## Sc2Ir (Fd-3m)
r2SCAN results
volume: 19 Å³/atom

## trigonal AlCsMo2O8 (P-3m1)
r2SCAN results
volume: 18 Å³/atom
measured: volume 17.87 Å³/atom (diffraction)

## CsPbBr3 (P4/mbm)
HSEsol results
volume: 39 Å³/atom
measured: CsPbBr3 (Pnma): volume 39.66 Å³/atom (293 K, diffraction)

## hexagonal AuBa2Bi3Ca3 (P63/mcm)
PBE results
volume: 35 Å³/atom